{"compound": "Al1 Cu2 Ga5 Ir2 Ni2", "space_group": "I4mm, No. 107", "method": "PET-OMAD-S (machine-learned potential)", "mean atomic volume [Å^3/atom]": 12.9}
{"compound": "Ti4CoNi3", "space_group": "P-1", "system": "P-1 order with 50% unlike pairs", "method": "PET-OMat-S (machine-learned potential)", "bulk modulus [GPa]": 150}
{"compound": "Nb3 Pt1 Ta2", "space_group": "Cmmm, No. 65", "method": "DFT-PBEsol", "θ_D from the mean sound velocity [K]": 303.1}
{"compound": "Ag1 Ga2 Zn1", "space_group": "Cmcm, No. 63", "method": "DFT-r2SCAN", "theoretical energy band gap [eV]": 0.00}
{"compound": "S1 Se1 Si1", "space_group": "Pm, No. 6", "method": "DFT (LDA)", "remark": "doubtful: it includes the strain energy of another functional's geometry", "E_form [eV per atom]": -0.52}
{"compound": "Ca3V2O8", "space_group": "C2/m", "method": "DFT-r2SCAN", "conduction-band effective mass [m_0]": 2.11}
{"compound": "Ag3SnF7", "space_group": "R3m", "method": "DFT (LDA)", "remark": "doubtful", "hole effective mass m_h* harmonically averaged over directions [m_0]": 5.439}
{"compound": "Hf3Zr3Ru4Ir2", "space_group": "P4/mmm", "method": "r2SCAN-L", "average DOS within approximately ±0.4 eV of the Fermi level [states/eV per atom]": 0.578}
{"compound": "FeAgO4", "space_group": "I-4", "system": "+0.8% biaxial strain in the (100) plane", "method": "r2SCAN+rVV10", "net magnetization [Bohr magnetons per atom]": 0.18}
{"compound": "As4 Cd1 Si2 Zn1", "space_group": "I-4, No. 82", "method": "DFT-r2SCAN", "conduction-band effective mass [m_0]": 0.10}
{"compound": "As2 Ga1 In1", "space_group": "Imma, No. 74", "method": "DFT-r2SCAN", "E_form [eV per atom]": -0.07}
{"compound": "Cd3 Mg1 Te4", "space_group": "R3m, No. 160", "method": "WC", "theoretical minimum direct band gap [eV]": 0.832}
{"compound": "H3 Li3 Mo1 O3", "space_group": "R3, No. 146", "method": "DFT-PBEsol", "length of lattice vector a [angstrom]": 5.145, "lattice parameter c [angstrom]": 12.82, "mass density [g cm⁻³]": 2.845, "mean NN distance [angstrom]": 1.873}
{"compound": "Hg4 Mg1 Se6 Zn1", "space_group": "Cm, No. 8", "method": "DFT-r2SCAN", "mean atomic volume [Å^3/atom]": 27.8}
{"compound": "Pt2 Se8 Sn1 Zr1", "space_group": "P1, No. 1", "system": "+2% biaxial strain parallel to (001), zero out-of-plane strain", "method": "r2SCANh", "theoretical energy band gap [eV]": 1.19}
{"compound": "Hf3TaCu4", "space_group": "P4/mmm", "method": "DFT-PBEsol", "mean atomic volume [Å^3/atom]": 15.8}
{"compound": "Hf4 Mg1 N2 Se1", "space_group": "P-6m2, No. 187", "method": "MS0", "E_form [eV per atom]": -1.11}
{"compound": "Cu2 Hf1 S1 Se2", "space_group": "C2/m, No. 12", "method": "DFT-r2SCAN", "hole effective mass m_h* harmonically averaged over directions [m_0]": 0.772}
{"compound": "Nb4W5Mo", "space_group": "P4/mmm", "system": "-1.6% uniaxial strain along [100]", "method": "DFT-PBEsol", "average DOS within approximately ±0.2 eV of the Fermi level [states/eV per atom]": 0.494, "strain energy E_s [meV atom⁻¹]": 4.964, "σ (uniaxial, tension positive) [GPa]": -5.835}
{"compound": "Ca2 Rh1", "space_group": "Pnma, No. 62", "method": "DFT-PBEsol", "bulk modulus [GPa]": 48}
{"compound": "Bi3 Pd1 Sn3", "space_group": "I4mm, No. 107", "method": "DFT-r2SCAN", "E_form [eV per atom]": 0.08}
{"compound": "NbPt3", "space_group": "Pmmn", "system": "+0.5% biaxial strain in the (100) plane", "observed": "NbPt3 (Pmmn): a = 4.564, b = 5.534 Å (cell quoted from ICSD 645212, on the paper's own axes)", "method": "DFT-r2SCAN", "length of lattice vector a [angstrom]": 4.571, "b lattice parameter [angstrom]": 5.600, "lattice parameter c [angstrom]": 4.923, "mass density [g cm⁻³]": 17.87, "mean NN distance [angstrom]": 2.783, "distance from platinum to the closest atom in its first coordination shell [angstrom]": 2.769}
{"compound": "Ag6 Cs1 Rb1 Te4", "space_group": "C2/m, No. 12", "method": "TPSSh", "theoretical minimum direct band gap [eV]": 2.931}
{"compound": "Co1 Cu1 Ni6", "space_group": "P4/mmm, No. 123", "method": "WC", "average DOS within approximately ±0.2 eV of the Fermi level [states/eV per atom]": 1.072, "spin polarisation near the Fermi level [%]": -70.02, "largest on-site spin moment [Bohr magnetons]": 1.847}